Computed values

| Compound | Space group | System | Method | Remark | Result | observed |
|---|---|---|---|---|---|---|
| PbSiCl6 | P312 | - | PBE+D3(BJ) | - | effective mass of electrons 1.32 m0 | - |
| IrCo2 | Immm | - | GGA-PBE | - | average DOS within approximately ±0.4 eV of the Fermi level 1.442 states/eV per atom; largest single-site spin moment (m_max) 1.238 Bohr magnetons | - |
| α-vanadia | Pmmn | -1.2% biaxial strain in the (001) plane | GGA-PBEsol | - | effective mass of electrons 2.79 m0 | - |
| In2AlSb2As | P3m1 | +1.2% biaxial strain in the (0001) plane | GGA-PBEsol | - | strain perpendicular to the (0001) plane -0.713 % | - |
| Sn4S5Se3 | Pm | Pm order with 54% unlike pairs | HSEsol | - | theoretical lowest direct bandgap 1.428 eV | SnS1.25Se0.75 (alloy, P-3m1): optical gap = 1.71 eV (300 K, piezoreflectance) |
| Al4HfZrC5 | R3m | - | MACE-MPA-0 (machine-learned potential) | without LO-TO splitting | highest-frequency Γ mode without LO–TO splitting 698 1/cm | - |
| platinum (Pt) | - | - | GGA-PBE | - | average DOS within approximately ±0.2 eV of the Fermi level 1.893 states/eV per atom; average Fermi velocity 4.093 10⁵ m/s; Hill-averaged shear modulus G_H 56.84 GPa; Young's modulus (Voigt–Reuss–Hill average) 158.6 GPa; second-order elastic constant C11 312.6 GPa; second-order elastic constant C12 222.7 GPa | shear modulus = 63 GPa, Young's modulus = 168 GPa (fcc), C11 = 346.7 GPa (fcc, 298 K), C12 = 250.7 GPa (single crystal, 300 K) |
| copper iron diselenide (CuFeSe2) | R-3m | started as R-3m | PW91 | - | average DOS within approximately ±0.2 eV of the Fermi level 0.795 states/eV per atom; average Fermi velocity 3.452 10⁵ m/s; spin polarization P close to the Fermi level -28.15 %; largest single-site spin moment (m_max) 2.449 Bohr magnetons | - |